With PBE, we obtain for ZnSiO₃ (C2/m, monoclinic) (remark: without LO-TO splitting) a maximum zone-center phonon frequency (no LO-TO splitting) of 879 1/cm.
Calculations on ordered SnS₀.₂₅Se₀.₂₅Te₀.₅ (C2/m, monoclinic) with PET-OMAD-S (machine-learned potential) (remark: without LO-TO splitting) yield a maximum zone-center phonon frequency (no LO-TO splitting) of 155 1/cm.
Calculations on Mo3B (Cmcm) with PBE (remark: without LO-TO splitting) yield a maximum zone-center phonon frequency (no LO-TO splitting) of 571 1/cm.
With vdW-DF, we obtain for Li₂BiNbO₆ (R3̄, rhombohedral) (remark: without LO-TO splitting) a maximum zone-center phonon frequency (no LO-TO splitting) of 670 1/cm.
With SevenNet-l3i5 (machine-learned potential), we obtain for ordered Sn₀.₂₅Si₀.₇₅ (Fmm2, orthorhombic) (+0.75% biaxial strain in the (010) plane) (remark: without LO-TO splitting) a maximum zone-center phonon frequency (no LO-TO splitting) of 421 1/cm.
Calculations on AlGa3N4 (P3m1) (-1.5% uniaxial strain along [11-20]) with PET-OMAD-S (machine-learned potential) (remark: without LO-TO splitting) yield a maximum zone-center phonon frequency (no LO-TO splitting) of 751 1/cm.
In the lab, SrLaGaO4 (alloy, I4/mmm) shows a highest zone-centre phonon of 663.2 cm⁻¹ (300 K, infrared reflectance fit). Calculations on SrLaGaO₄ (I4mm, tetragonal) with MACE-MPA-0 (machine-learned potential) (remark: without LO-TO splitting) yield a maximum zone-center phonon frequency (no LO-TO splitting) of 597 1/cm.
Calculations on B₂Te₃ (R3̄c, rhombohedral) with vdW-DF (remark: without LO-TO splitting) yield a maximum zone-center phonon frequency (no LO-TO splitting) of 622 1/cm.
Calculations on InGaSe2 (P-3m1) (+2.4% biaxial strain in the (0001) plane) with PBE+D3(BJ) (remark: without LO-TO splitting) yield a maximum zone-center phonon frequency (no LO-TO splitting) of 254 1/cm.
Calculations on chalcopyrite AgInS₂ (I4̄2d, tetragonal) with r2SCAN (remark: without LO-TO splitting) yield a maximum zone-center phonon frequency (no LO-TO splitting) of 324 1/cm.
With r2SCAN+rVV10, we obtain for alpha-SnO (P4/nmm) (remark: without LO-TO splitting) a maximum zone-center phonon frequency (no LO-TO splitting) of 479 1/cm.
Calculations on In3AsSb2 (Imm2) with PBE (remark: without LO-TO splitting) yield a maximum zone-center phonon frequency (no LO-TO splitting) of 199 1/cm.